First-principles data

Crystal, Symmetry, Case, lab value, Method, Remark, net spin moment [μB per atom]
CrP₄, #71, -, -, PBEsol+SOC, -, 0.32
FeF₄, #65, uniaxial [100] strain of +1.5%, -, DFT-LDA, not the ground state, 0.00
Fe₃Se₄, #227, under 5 GPa, "Fe3Se4 (C2/m) at ambient pressure: saturation moment per atom = 0.1286 μB (powder, experimental value quoted from Lambert-Andron 1969)", r2SCAN meta-GGA, -, 1.07
Mn₃AgAs, #115, -, -, HSE06 hybrid DFT, doubtful: it relaxed to a cell whose proportions differ from the given one's by over 8%, 0.00
PdNiF₆, #148, [0001]–[112̄0] shear strain: +0.75%, "unstrained PdNiF6 (LiSbF6 type, R-3): saturation moment per atom = 0.177 μB (4.2 K, magnetization vs 1/H)", WC, -, 0.25
FeCo₂In₄, #139, -, -, HSE06 hybrid DFT, doubtful: the cell isn't fully relaxed, 0.87
AgCuAsO₄, #82, [100]–[001] shear strain: +1.5%, -, r2SCAN-L, -, 0.14
SnFe3Ge2, P6/mmm, -, -, r2SCAN meta-GGA, -, 1.10
CoAuCu, #156, (112̄0) in-plane biaxial strain of +3%, -, HSE06 hybrid DFT, -, 0.76
L12-ordered CoPt₃, -, (001) in-plane biaxial strain of -1.5%, unstrained Co0.25Pt0.75 (Pm-3m): saturation moment per atom = 0.7 μB, HSE06 hybrid DFT, -, 0.84
FeAuF6, R-3, +1.6% biaxial strain in the (10-10) plane, -, PBEsol+SOC, -, 0.38
Sc2TiIn3, P4/mmm, -, -, N12, -, 0.00
Hf₂FeRh, #123, -, -, DFT (PBEsol), -, 0.16
MnPd₂Pb, #225, "(001) in-plane biaxial strain of +2.4%, no out-of-plane cell relaxation", -, TM, -, 1.08
MnSiO₃, #148, "(0001) in-plane biaxial strain of +1.6%, no out-of-plane cell relaxation", -, r2SCAN+rVV10, -, 0.00
RhCo₂Sn, #123, -, -, r2SCAN meta-GGA, -, 0.89
CrSnO₂, #194, (112̄0) in-plane biaxial strain of +0.75%, -, DFT (PBEsol), -, 0.73
La₆IrO₁₂, #148, uniaxial [0001] strain of +0.8%, -, r2SCANh, -, 0.16
GdVO₄, #125, uniaxial [110] strain of -2%, -, r2SCAN meta-GGA, -, 1.17
L10 CoPd, -, -, CoPd (phase not stated): saturation moment per atom = 1.16 μB, r2SCAN meta-GGA, -, 1.20
CdRhF₆, #148, lattice parameters set to HgRhF₆ values, -, vdW-DF-C09, -, 0.12
CrRh₃, #221, -, -, r2SCAN meta-GGA, -, 0.44
VClBr₃, #31, under 3 GPa, -, r2SCAN+rVV10, -, 0.20
TiV₂SnS₈, #10, -, -, PBEsol+SOC, -, 0.15
EuIrGe₂, #166, -, -, HSE06 hybrid DFT, -, 1.68
MnZnSn, P4/nmm, on the lattice of MnZnGe, -, DFT (PBEsol), -, 0.65
NiPt4, C2/m, -, -, HSE06 hybrid DFT, -, 0.57
L12 MnNi₃, #221, -, "saturation moment per atom = 1.015 μB (ordered, annealed 3 weeks at 470 C, extrapolated to infinite field and 0 K, specific magnetization)", r2SCAN meta-GGA, -, 1.39
CuAlF₆, #148, -, -, HSE06 hybrid DFT, -, 0.25
NaLi2MoF6, R-3, +3% uniaxial strain along [0001], -, LC-ωPBE, -, 0.30
AuCrSe₂, #160, -, -, DFT (PBEsol), -, 0.75
Ba2LaRuO6, P-1, -, -, vdW-DF-C09, not the ground state, 0.30